First-principles data

With GGA-PBE, we obtain for Pd₂Co₂GeSi (P6̄m2, #187) (remark: not the ground state; doubtful) a volume of 13.3 Å³ per atom.

Calculations on ZrNi₅ (F4̄3m, #216) with MACE-MPA-0 (machine-learned potential) yield a volume of 12.6 Å³ per atom.

With PET-OMAD-S (machine-learned potential), we obtain for TiNbN2 (C2/m) a volume of 9.9 Å³ per atom.

With GGA-PBEsol, we obtain for Zn₂SSe (P3m1, #156) (under biaxial strain of -1.5% in the (0001) plane) a volume of 20.4 Å³ per atom.

With PET-OMat-S (machine-learned potential), we obtain for CoCuAl (I4mm, #107) a volume of 11.9 Å³ per atom.

With GGA-PBE, we obtain for Sr2PtO2S2 (Imm2) (at 3 GPa) a volume of 18.6 Å³ per atom.

Calculations on Nb₂Mo₂Se₅S (Pm, #6) (under biaxial strain of +2.4% in the (001) plane) with PET-OMAD-S (machine-learned potential) yield a volume of 19.0 Å³ per atom.

With MACE-MPA-0 (machine-learned potential), we obtain for MnFePdNi₅ (Amm2, #38) (uniaxially strained by -1.2% along [010]) a volume of 11.9 Å³ per atom.

With PET-OMAD-S (machine-learned potential), we obtain for CsKGe₂Br₆ (Pm, #6) (uniaxially strained by -1% along [100]) a volume of 34.3 Å³ per atom.

Calculations on Ga₂NP (P6̄m2, #187) with LDA yield a volume of 18.9 Å³ per atom.

Calculations on Zr₂S₃Te (P3m1, #156) (under biaxial strain of -1.5% in the (0001) plane) with PBE+D3(BJ) yield a volume of 22.8 Å³ per atom.

With PBE+D3(BJ), we obtain for Cs2AuInBr6 (Fm-3m) a volume of 33.6 Å³ per atom.

With MACE-MPA-0 (machine-learned potential), we obtain for Pt2PdNiSi4 (Pm) (at 4 GPa) a volume of 14.1 Å³ per atom.

Calculations on Mo6CoCu (Pm-3) with WC yield a volume of 14.3 Å³ per atom.

With WC, we obtain for CaMnFeP₂ (I4̄m2, #119) (under biaxial strain of -1% in the (001) plane) a volume of 14.1 Å³ per atom.

Calculations on CaF2-type NiSi₂ (under biaxial strain of -0.75% in the (001) plane) with MACE-MPA-0 (machine-learned potential) yield a volume of 13.4 Å³ per atom. In experiments on unstrained NiSi2 (Fm-3m), the volume is 13.17 Å³/atom (diffraction).

With MACE-MPA-0 (machine-learned potential), we obtain for SnSi₄C₅ (I4̄m2, #119) (under biaxial strain of +0.75% in the (001) plane) a volume of 11.6 Å³ per atom.

With rev-vdW-DF2, we obtain for PbHfO₂S (P4/mmm, #123) (at 5 GPa) a volume of 16.7 Å³ per atom.

Calculations on Ta₅CB₄ (R3̄m, #166) (at 3 GPa) with SevenNet-0 (machine-learned potential) yield a volume of 12.1 Å³ per atom.

With PBE+D3(BJ), we obtain for LiOH (P2₁/m, #11) a volume of 7.1 Å³ per atom. Experimentally, LiOH (P4/nmm) has a volume of 9.08 Å³/atom (diffraction).

With GGA-PBE, we obtain for ZrMoN2 (R-3m) a volume of 11.1 Å³ per atom.

With SevenNet-0 (machine-learned potential), we obtain for BaSrHf₂O₆ (P4/mmm, #123) (under biaxial strain of -1% in the (100) plane) a volume of 14.3 Å³ per atom.

Calculations on HfZrTi2O8 (I-4) (-2.4% biaxial strain in the (001) plane) with GGA-PBE yield a volume of 10.6 Å³ per atom.

With PET-MAD-S 1.6 (machine-learned potential), we obtain for CuGaSi (P4/nmm, #129) (under biaxial strain of -3% in the (001) plane) a volume of 15.4 Å³ per atom.